DFT results

[SG4] orthorhombic Ga1 In1 Na2 Te4 (Pmm2): volume per atom = 36 Å^3/atom
[BEEF-vdW] tetragonal Cr1 Hf1 N1 (P4/nmm): volume per atom = 12 Å^3/atom
[PET-OMat-S (machine-learned potential)] orthorhombic As1 Cd2 Cs4 Mg2 Sb3 (Fmm2), at a pressure of 2 GPa: volume per atom = 33 Å^3/atom
[GFN1-xTB (tight binding)] monoclinic Bi4 Sb2 Se9 (Cm): volume per atom = 26 Å^3/atom
[HISS] UV2 (Fd-3m), +1.5% uniaxial strain along [001]: volume per atom = 16 Å^3/atom
[HSE06 hybrid DFT] BaNiPb2 (Cmcm), -1% uniaxial strain along [100]: volume per atom = 28 Å^3/atom
[DFT (PBEsol)] cubic Mo2 Ti1 (Fd-3m): volume per atom = 16 Å^3/atom
[GFN1-xTB (tight binding)] orthorhombic Pb3 Se1 Te2 (Cmmm), at a pressure of 6 GPa: volume per atom = 23 Å^3/atom
[r2SCAN meta-GGA] trigonal Hf7 N4 Ta1 (P3m1): volume per atom = 15 Å^3/atom
[DFT (PBEsol)] coesite (silicon dioxide) (C2/c), +2% (100) biaxial strain: volume per atom = 12 Å^3/atom; vs experiment: unstrained SiO2 (C2/c): volume 11.38 Å³/atom (diffraction)
[DFT (PBEsol)] Ba2Li6In (P-3m1): volume per atom = 28 Å^3/atom
[r2SCAN meta-GGA] trigonal Au2 In2 Sb1 (P3m1), at a pressure of 3 GPa: volume per atom = 24 Å^3/atom